Task: estimate the r2SCAN+rVV10 result for Hf2SnSb3 [P-4m2].
Answer: modulus of elasticity in shear 48 GPa and tensile modulus 123 GPa

Q: What does r2SCAN give for MgZn2Se3 [Cmc21, #36] (temperature: 300, grain: 20)?
A: The lattice contribution to the thermal conductivity at room temperature, maximized over direction (Boltzmann equation, r2SCAN functional) is 13.40 W/mK, the mean κ_lat at room temperature with no phonon–isotope scattering (r2SCAN phonon BTE) is 12.86 W/mK, the Γ_4ph/Γ_total of heat-carrying phonons at room temperature (r2SCAN, BTE) is 15.0 %, the r2SCAN BTE mean free path Λ50 at 50% thermal conductivity accumulation at room temperature is 173.2 nm, the κL along a at room temperature (BTE, r2SCAN) is 11.34 W/mK and the component of the lattice thermal conductivity tensor along b at room temperature (DFT-r2SCAN, BTE) is 12.31 W/mK.
In experiments on MgZn2Se3 (alloy, P63mc), the thermal conductivity is 2.287 W/(m K) (295 K, photopyroelectric calorimetry).

Q: What does r2SCAN give for NaY2RuO6 [P21/c]?
A: The density is 5.45 g/cm^3, the ΔE vs. competing phases is 12 meV atom⁻¹ and the cohesive energy per atom is 5.92 eV per atom.

Task: estimate the r2SCAN result for FeB [I41/amd, #141].
Answer: heat of formation -0.3 eV per atom
In experiments on FeB (Pnma), the formation enthalpy is -71.13 kJ/mol, or -0.3686 eV/atom (298 K).

Task: estimate the r2SCAN+rVV10 result for SbAsTeSe2 [R3m, #160].
Answer: net spin moment 0.0 Bohr magnetons per atom

Task: estimate the r2SCAN result for Sr3Mg7Ga4 [C2/m, #12].
Answer: electrical resistivity due to phonon scattering at room temperature in the direction of highest conductivity, calculated with r²SCAN 29.73 μΩ cm

Task: estimate the r2SCAN+rVV10 result for Rb2HgAsBr6 [Fm-3m, #225].
Answer: density 4.63 g/cm^3, ΔE vs. competing phases 76 meV atom⁻¹, cohesive energy per atom 2.47 eV per atom and density of states at the Fermi level 0.19 per eV per atom

Q: What does r2SCAN give for La2Pd2Al [Immm, #71]?
A: The net spin moment is 0.0 Bohr magnetons per atom.

Q: What does r2SCAN give for Cu2AlSe3 [Cc, #9]?
A: The heat of formation is -0.6 eV per atom.

Task: estimate the r2SCAN+rVV10 result for a (11-1) slab of SrAu2Sb2 [P21/m, #11].
Answer: vacuum work function 4.0 eV

Q: What does HSE06 give for Sr5CaO6 [C2/m, #12]?
A: The calculated minimum direct band gap is 4.95 eV.

Q: What does r2SCAN with the coupling to phonons give for Mg6Pd [Cmcm, #63]?
A: The Sommerfeld coefficient γ (r2SCAN, SOC-corrected where applicable) is 7.02 mJ/(mol K²).

Task: estimate the HSE06 result for Li3LaSb2 [P-3m1, #164].
Answer: V/N 23 A^3/atom

Task: estimate the r2SCAN result for Ni2GaO4 [Fd-3m, #227].
Answer: net spin moment 0.4 Bohr magnetons per atom

Q: What does r2SCAN give for the (02-21) surface of SrBiFeTiO6 [R3]?
A: The surface energy per unit area is 1.1 J/m2.

Task: estimate the r2SCAN+rVV10 with the gap of HSE06, with independent particles result for K3TiSe3 [P21/c, #14] (gap: HSE06, wavelength: 193, period: 100, width: 30, height: 150).
Answer: refractive index n of the film at 193 nm 2.02 and Im(ñ) of the film at 193 nm 0.97

Task: estimate the r2SCAN+rVV10 result for Ba4SbAsO [I4mm, #107].
Answer: net spin moment 0.0 Bohr magnetons per atom

Q: What does Boltzmann equation in r2SCAN+U give for Ni4SnGeO8 [Immm] (temperature: 300) (remark: without scattering by spins)?
A: The average κ_lat (r2SCAN+U, 300 K) is 10.45 W/mK, the lowest directional κL at room temperature (r2SCAN+U, phonon BTE) is 8.07 W/mK and the ratio of κph along the most conductive direction to that along the least conductive (300 K, Boltzmann equation, r²SCAN+U) is 1.81.

Task: estimate the Boltzmann equation in r2SCAN result for Sc2GeSe [R-3m, #166] (remark: without scattering by electrons; metallic, and in good metals electrons carry most of the heat; the lattice part leaves out scattering by electrons, so may be too high).
Answer: Wiedemann–Franz estimate of the electron thermal conductivity in r2SCAN at room temperature 29.00 W/mK, ratio of maximum to minimum directional lattice thermal conductivity at room temperature from the Boltzmann transport equation with the r2SCAN functional 1.08, lowest principal lattice thermal conductivity at room temperature from the phonon Boltzmann equation with r2SCAN force constants 13.90 W/mK and directionally averaged lattice contribution to the thermal conductivity at room temperature (DFT, r2SCAN) 14.6 W/mK

Q: What does rev-vdW-DF2 give for Ti3Re2Cd [P4/mmm]?
A: The net spin moment is 0.0 Bohr magnetons per atom.

Q: What does a fit to the RPA's screening (on r2SCAN's bands) give for Gd2S3-type Sc2O3?
A: The range-separation parameter μ is 1.49 Å⁻¹.

Task: estimate the r2SCAN result for YIr3 [R-3m, #166].
Answer: transport spin polarisation Pt (negative for minority spin) 0.00 %, minimum plasma energy ħω_p over all directions 2.96 eV, largest plasma energy ħω_p along any direction 3.35 eV, resistivity scaling figure of merit ρ0 × λ 14.8 10⁻¹⁶ Ω m², resistivity times electron mean free path along the axis where the product is smallest 13.5 10⁻¹⁶ Ω m² and resistivity times electron mean free path along the axis where the product is largest 15.6 10⁻¹⁶ Ω m²

Q: What does Boltzmann equation in r2SCAN, with W's mass set to 96 give for Al2WO6 [P42/mnm, #136] (temperature: 300, mass of: W, mass: 96.0)?
A: The κl,avg (300 K, BTE, r2SCAN, mass of one element modified) is 16.03 W/mK, the maximum directional κL at room temperature from the r2SCAN phonon Boltzmann transport equation with one element's mass modified is 16.74 W/mK, the r2SCAN BTE phonon thermal conductivity κph in the direction of poorest heat conduction at room temperature, with one element assigned a different mass is 14.60 W/mK, the κ_lat anisotropy ratio (max/min) at room temperature from the r2SCAN phonon BTE with mass substitution on a single element is 1.15, the direction-averaged κL at room temperature without isotope scattering (r2SCAN phonon BTE, modified atomic mass for one element) is 16.12 W/mK and the mean phonon Γ/ω at room temperature (r2SCAN BTE, atomic mass of one species altered) is 1.46 %.

Task: estimate the r2SCAN result for Sr3AsP [Pnma, #62].
Answer: heat of formation -1.3 eV per atom